PBEsol predicts that K3CdB5O10 in P21/c (remark: it relaxed far from the starting structure) has a ΔHf of -2.3 eV per atom.

HSE06 gives FeB-type YNi in Pnma a ΔHf of -0.4 eV per atom.

revTPSS predicts that A15 Mo3Si in Pm-3n has a single-crystal elastic constant C33 of 514 GPa, a single-crystal elastic constant C44 of 123 GPa and a single-crystal elastic constant C66 of 123 GPa. In experiments on it, the C44 is 130 GPa (single crystal, nanoindentation).

optB86b-vdW predicts that YbTe in Fm-3m has a V/N of 30 Å^3/atom. Experiment gives it a volume of 32.25 Å³/atom (diffraction).

r2SCAN0 predicts that Ba2B6O9(OH)4 in P2_1, no. 4 has a V/N of 10 Å^3/atom. As measured, it has a volume of 9.86 Å³/atom (296 K, diffraction).

vdW-DF-cx predicts that spessartine (Mn3Al2Si3O12) has a B0 of 168 GPa. Experiment gives it a bulk modulus of 178.8 GPa (Brillouin scattering).

optB86b-vdW gives KBiSe2 in R-3m a theoretical smallest direct gap of 1.44 eV. When KBiSe2 (alloy, Fm-3m) is measured, the band gap is 0.84 eV (diffuse reflectance).

HSE06+D3 predicts that Nd3Ga3Ge2O10S3 in P-62c, no. 190 (remark: 4f levels left out) has a theoretical electronic band gap of 4.7 eV.

LAK predicts that beta-germanium disulfide in P2_1/c, no. 14 has a theoretical electronic band gap of 2.9 eV. As measured, GeS2 (amorphous) has an optical gap of 3.15 eV.

rVV10 gives Au2HfAl in Fm-3m a ΔHf of -0.5 eV per atom.

optB86b-vdW predicts that KSi2P3 in C2/c, no. 15 has a ΔHf of -0.4 eV per atom.

revTPSS predicts that Ba2ZnV2O8 in P21/c has a theoretical smallest direct gap of 3.60 eV.

HSE06+D3 predicts that palladium(II) selenide in P4_2/mbc, no. 135 has a V/N of 19 Å^3/atom. When it is measured, the volume is 19.50 Å³/atom (153 K, diffraction).

PBEsol gives cubic Laves phase GdIr2 a V/N of 18 Å^3/atom. When it is measured, the volume is 17.93 Å³/atom (diffraction).

G₀W₀@PBE predicts that indium(III) telluride in Imm2, no. 44 (based on the r²SCAN-rVV10 crystal structure) has a theoretical electronic band gap of 0.9 eV. As measured, In2Te3 (α, F-43m) has a band gap of 1.2 eV (0 K).

r2SCAN-L predicts that Cu3Au-type Pd3Pb has a unit-cell edge length a of 4.108 Å. In the lab, it shows a = 4.02 Å (synthetic).